First-principles data

- intermetallic CoCu (Cmmm): DFT (LDA) net spin moment 0.74 Bohr magnetons per atom
- Ca2SbVO6 (P21/c): DFT-PBE net spin moment 0.16 Bohr magnetons per atom
- MnPtSb (F-43m): DFT-PBE net spin moment 1.35 Bohr magnetons per atom [measured: saturation moment per atom 1.36 μB (polycrystal, 100 K, magnetometry)]
- rock-salt CrN: DFT-PBE (remark: not the ground state) net spin moment 1.25 Bohr magnetons per atom
- manganese selenide (MnSe) (R-3m), +2% biaxial strain in the (0001) plane, other dimensions held: PBEsol+U net spin moment 0.00 Bohr magnetons per atom
- intermetallic PtFe (R-3m): revPBE net spin moment 1.57 Bohr magnetons per atom [measured: PtFe (L1_0, P4/mmm): saturation moment per atom 1.7 μB (approximate value, magnetometry)]
- cesium nickel iodide (CsNiI3) (P63/mmc): r²SCAN+rVV10 net spin moment 0.00 Bohr magnetons per atom
- Fe2PCl, 2D sheet, on the lattice of Fe2AsCl: DFT-PBE net spin moment 1.28 Bohr magnetons per atom
- sodium strontium vanadium oxide (NaSr4V3O12) (Im-3m): PBE+U net spin moment 0.00 Bohr magnetons per atom
- calcium manganese vanadium oxide (Ca3MnVO6) (R-3c): DFT (r2SCAN) net spin moment 0.36 Bohr magnetons per atom
- neodymium vanadium oxide (NdVO3) (Pm-3m): DFT (LDA) net spin moment 0.70 Bohr magnetons per atom
- intermetallic FePt2Ni9 (P4/mmm), +2% uniaxial strain along [001]: DFT-PBEsol net spin moment 0.80 Bohr magnetons per atom
- sodium chromium selenide (NaCrSe2) (R-3m), +3% biaxial strain in the (0001) plane: DFT (r2SCAN) net spin moment 0.75 Bohr magnetons per atom [measured: unstrained NaCrSe2 (R-3m): saturation moment per atom 0.75 μB (single crystal, in a saturating field, 2 K, SQUID magnetometry)]
- iron cobalt oxide (FeCoO4), 2D sheet, +1% biaxial strain in its plane: DFT-PBE net spin moment 0.50 Bohr magnetons per atom
- Zr2VRu3Si3 (Amm2): rSCAN net spin moment 0.19 Bohr magnetons per atom
- V3MoO6 (R3), +2.4% biaxial strain in the (0001) plane: SCAN net spin moment 0.61 Bohr magnetons per atom
- CoAg (R-3m): LAK net spin moment 0.91 Bohr magnetons per atom
- rutile MnO2: DFT-PBEsol (remark: not the ground state) net spin moment 0.99 Bohr magnetons per atom
- FeSi (P213), on the lattice of RuSi: SCAN net spin moment 0.79 Bohr magnetons per atom [measured: unstrained FeSi (phase not stated): saturation moment per atom 0.1 μB (5 K, disordered alloy, per Fe atom, magnetisation measurements)]
- hafnium titanium vanadium oxide (HfTi2VO8) (P-4m2), +3.6% biaxial strain in the (001) plane: vdW-DF2 net spin moment 0.08 Bohr magnetons per atom
- intermetallic CoPtNi (P3m1): DFT (LDA) net spin moment 0.87 Bohr magnetons per atom
- CuFe2Sb2O8 (P-1): DFT (r2SCAN) net spin moment 0.00 Bohr magnetons per atom
- magnesium copper oxide (MgCu3O4) (P-43m), at 8 GPa: DFT-PBE net spin moment 0.31 Bohr magnetons per atom
- Mn2CoAgSb2 (R3m), -3% uniaxial strain along [11-20]: vdW-DF-C09 net spin moment 1.34 Bohr magnetons per atom